## rhombohedral Al6WO12 (#148), temperature: 300
Boltzmann equation in PET-MAD, on a structure that the potential relaxed and DFT didn't results
relative coherence contribution to the lattice thermal conductivity at 300 K (BTE, machine-learned potential): 5.11 %
4-phonon scattering normalised by total scattering for heat-transporting modes at 300 K (phonon Boltzmann equation, MLFF): 2.6 %
MFP below which phonons contribute 50% of κ_lat at 300 K (ML potential, BTE): 35.7 nm
κL along a at 300 K (MLIP, BTE): 13.40 W/mK
lattice thermal conductivity along the b axis at 300 K from the Boltzmann transport equation with a machine-learning potential: 13.40 W/mK
c-axis lattice thermal conductivity at 300 K from the Boltzmann transport equation with a machine-learned potential: 12.94 W/mK

## orthorhombic FeSi2
strained cells' levels (r2SCAN, without spin-orbit coupling) results
CBM deformation potential E_def: 1.2 eV

## trigonal Ca3Mg2Cu2As4 (#164)
AMSET without the carriers' screening of phonons (r2SCAN's bands fitted to HSE06's, with spin-orbit coupling) results
μe (AMSET, 300 K): 95 cm²/(V s)
Seebeck coefficient calculated with AMSET at 300 K and an electron concentration of 10¹⁹ cm⁻³: -308 μV/K
electron drift mobility along the second-best axis at T = 300 K from AMSET: 132 cm²/(V s)
polar optical phonon scattering rate of electrons in the pure crystal at 300 K: 43.2 per ps
POP share of the total electron scattering rate at 300 K (pure crystal): 95 %
electrical conductivity at an electron concentration of 10¹⁹ cm⁻³ and 300 K (AMSET): 104 S/cm

## Mo3N2 (P63/mmc)
DFT-r2SCAN results
volume: 11.2 Å³/atom

## NaPbPd6O8 (Pm-3)
DFT-r2SCAN results
volume: 12.1 Å³/atom

## delafossite CuScO2 (#166), temperature: 300
Boltzmann equation in PBEsol results
directionally averaged lattice thermal conductivity κl at 300 K from the phonon BTE with PBEsol force constants: 13.62 W/mK
lowest directional κL at 300 K from the PBEsol phonon Boltzmann transport equation: 12.90 W/mK
κL,max/κL,min at 300 K from the PBEsol phonon BTE: 1.17
average fractional linewidth Γ/ω at T = 300 K from the phonon BTE with PBEsol force constants: 3.31 %
fraction of lattice thermal conductivity due to wave-like tunneling at 300 K from the Boltzmann transport equation with PBEsol: 1.26 %

## cubic CsMgBi (#198)
DFT-r2SCAN results
volume: 42.4 Å³/atom

## trigonal W2S7 (#156)
r2SCAN with independent particles and HSE06's gap, where absorption reaches 1 per μm results
remark: by direct transitions alone, 0.72 eV above the indirect gap
photon energy at α = 1 × 10⁴ cm⁻¹: 2.51 eV

## CdMo3Se4 (P-1)
DFT-r2SCAN results
theoretical density: 7.08 g/cc
formation energy ΔEcp relative to the most competing phases: 57 meV/atom
cohesive energy: 4.06 eV atom⁻¹

## cubic K8Ni3H12Br2 (#221), temperature: 300
Boltzmann equation in r2SCAN results
directionally averaged lattice contribution to the thermal conductivity at 300 K (DFT, r2SCAN): 1.23 W/mK
lowest directional κL at 300 K (r2SCAN, phonon BTE): 1.23 W/mK
κph anisotropy ratio (max/min, 300 K, r2SCAN-BTE): 1.00
mean phonon Γ/ω at 300 K (r2SCAN BTE): 7.70 %
coherence fraction κC/(κP + κC) at 300 K from r2SCAN BTE calculations: 23.00 %

## TiMo8 (I4/mmm)
DFT-r2SCAN results
magnetic moment: 0.00 μB per atom

## monoclinic Pb2MgMn2Se3Br4 (#12)
r2SCAN+U+rVV10 results
calculated smallest direct gap: 2.55 eV

## trigonal BiScTeO6(10-12) surface (#163)
DFT-r2SCAN results
γ_surf: 0.81 J m⁻²

## β-ZrSi (#63)
DFT-r2SCAN results
volume: 17.6 Å³/atom
experiment: volume 17.49 Å³/atom (diffraction)

## Ni3CuZn4 (I4/mmm)
DFT-r2SCAN results
volume: 11.8 Å³/atom

## cubic BaCaIr4 (#216)
DFT-r2SCAN results
magnetic moment: 0.16 μB per atom